DFT results

Calculations on B8 AlP with OFR2 yield a volume per atom of 16 A^3/atom.
Calculations on the Mn-Fe-Co compound Mn$_{10}$FeCo (space group Cmmm, no. 65) (SL with (m, n) = (1, 1)) with MEAM (force field) yield a volume per atom of 12 A^3/atom.
With SOGGA11, we obtain for Co2Al2SiGe (space group P4/nmm) (2 + 2 superlattice) a volume per atom of 14 A^3/atom.
Calculations on BiK$_{2}$SbS$_{2}$Te$_{2}$ (space group P2$_{1}$/m, no. 11) (SL with (m, n) = (2, 2)) with GGA-PBEsol yield a volume per atom of 30 A^3/atom.
Calculations on PdNi3Ge2 (space group P4mm) with PET-OMat-S (machine-learned potential) yield a volume per atom of 13 A^3/atom.
With DFT-LDA, we obtain for the Mo-Co-Ni compound Mo$_{2}$CoNi (space group I4/mmm, no. 139) a volume per atom of 12 A^3/atom.
Calculations on ordered NbAs$_{0.5}$P$_{0.5}$ (space group Cm, no. 8) with r²SCAN yield a volume per atom of 17 A^3/atom.
Calculations on MoCs$_{2}$I$_{3}$Br$_{3}$ (space group P-3m1, no. 164) (SL with (m, n) = (2, 2)) with GGA-PBEsol yield a volume per atom of 37 A^3/atom.
With GGA-PBEsol, we obtain for the Co-Cu-Ni-Ag compound Co$_{2}$Cu$_{2}$NiAg (space group Cm, no. 8) (SL with (m, n) = (2, 2)) a volume per atom of 12 A^3/atom.
With GGA-PBEsol, we obtain for the Ta-Au-Ga compound Ta$_{4}$AuGa (space group I422, no. 97) a volume per atom of 17 A^3/atom.
With r²SCAN, we obtain for ordered Al$_{0.5}$Ga$_{0.5}$ (space group Amm2, no. 38) (SL with (m, n) = (1, 1)) a volume per atom of 17 A^3/atom.
With GGA-PBEsol, we obtain for orthorhombic PtSi a volume per atom of 15 A^3/atom. In the lab, PtSi (Pnma) shows a volume of 14.95 Å³/atom (diffraction).
With MACE-MPA-0+D3(BJ) (machine-learned potential), we obtain for ordered Hg$_{0.75}$Zn$_{0.25}$Se$_{0.5}$Te$_{0.5}$ (space group P3m1, no. 156) a volume per atom of 31 A^3/atom.
With PET-OMAD-S (machine-learned potential), we obtain for ordered ZrIr$_{2}$Sn$_{0.5}$Si$_{0.5}$ (space group Amm2, no. 38) (SL with (m, n) = (1, 1)) a volume per atom of 17 A^3/atom.
Calculations on the In-Sn compound InSn (space group P-6m2, no. 187) (SL with (m, n) = (1, 1)) with HSE yield a volume per atom of 27 A^3/atom.
Calculations on the zirconium palladium platinum germanide ZrPdPtGe$_{2}$ (space group I-4m2, no. 119) with GGA-PBEsol yield a volume per atom of 17 A^3/atom.
Calculations on ceria (CeO$_{2}$) (space group Fm-3m, no. 225) with HSE yield a volume per atom of 13 A^3/atom. Experimentally, it has a volume of 13.20 Å³/atom (diffraction).
Calculations on Ti$_{2}$ON (space group P-62m, no. 189) (SL with (m, n) = (2, 2)) with SevenNet-l3i5 (machine-learned potential) yield a volume per atom of 11 A^3/atom.
Calculations on KCsCAs$_{2}$ (space group Cm, no. 8) (SL with (m, n) = (1, 1)) with GGA-PBEsol yield a volume per atom of 35 A^3/atom.
With PET-MAD-S 1.6 (machine-learned potential), we obtain for the Ba-Au-Sn compound BaAuSn (space group Pnma, no. 62) a volume per atom of 29 A^3/atom.
With GGA-PBEsol, we obtain for Hf4Cr2ZnCd (space group Pmmm) (2 + 2 superlattice) a volume per atom of 18 A^3/atom.
Calculations on Ca2ZrSiO6 (space group P4/mmm) (2 + 2 superlattice) with vdW-DF3-opt1 yield a volume per atom of 12 A^3/atom.
Calculations on the V-Mo-Sn compound V$_{3}$Mo$_{3}$Sn$_{2}$ (space group R-3, no. 148) (SL with (m, n) = (2, 2)) with GGA-PBEsol yield a volume per atom of 15 A^3/atom.
With GGA-PBEsol, we obtain for Rh2Cu3Ni3 (space group Pmmm) (1 + 1 superlattice) a volume per atom of 12 A^3/atom.
With GGA-PBEsol, we obtain for the Mo-Ni-Pt compound Mo$_{2}$Ni$_{3}$Pt$_{3}$ (space group R-3m, no. 166) (SL with (m, n) = (1, 1)) a volume per atom of 13 A^3/atom.
Calculations on the niobium cobalt iridium silicide Nb$_{2}$CoIrSi$_{2}$ (space group P-4m2, no. 115) (SL with (m, n) = (1, 1)) with GGA-PBEsol yield a volume per atom of 16 A^3/atom.
With GGA-PBEsol, we obtain for the rhenium molybdenum boride ReMoB$_{2}$ (space group I-4m2, no. 119) (SL with (m, n) = (1, 1)) a volume per atom of 10 A^3/atom.
With GGA-PBEsol, we obtain for CdZn2Bi2 (space group P-3m1) a volume per atom of 25 A^3/atom.
With PET-OMAD-S (machine-learned potential), we obtain for Sr2Li2BiSbTe6 (space group P-1) (2 + 2 superlattice) a volume per atom of 31 A^3/atom.
With GGA-PBEsol, we obtain for CuSbTe$_{2}$ (space group R-3m, no. 166) a volume per atom of 35 A^3/atom.
With r²SCAN, we obtain for WRu2In (space group Fm-3m) a volume per atom of 15 A^3/atom.
With OFR2, we obtain for hexagonal Hf2AgN (hafnium silver nitride) (space group P6_3/mmc) a volume per atom of 16 A^3/atom.